CeZr₃O₈ (space group Pm3̄m) / DFT-r2SCAN (remark: doubtful: it includes the strain energy of another functional's geometry) / E_form: -3.72 eV per atom
Sc₅InN₆ (space group Cmmm) / DFT-PBE / E_form: -1.51 eV per atom
A-type lutetium oxide / vdW-DF-C09 / E_form: -3.79 eV per atom; vs experiment: Lu2O3 (Ia-3): formation enthalpy -1878 kJ/mol (powder, 298 K, combustion calorimetry)
HfVS₄ (space group C2/m) / SevenNet-0 (machine-learned potential) (remark: doubtful: it includes the strain energy of another functional's geometry) / E_form: -1.15 eV per atom
Au5CuSn6 (space group R-3) / DFT-PBEsol / E_form: -0.10 eV per atom
SnBiSbTe₄ (space group R3m) / MS2 (remark: doubtful: it includes the strain energy of another functional's geometry) / E_form: -0.19 eV per atom
TaWS₂Se₂ (space group Pm) / DFT-PBE (remark: doubtful: it includes the strain energy of another functional's geometry) / E_form: -0.77 eV per atom
BaPbS₂ (space group R3̄m) / SevenNet-0 (machine-learned potential) / E_form: -1.34 eV per atom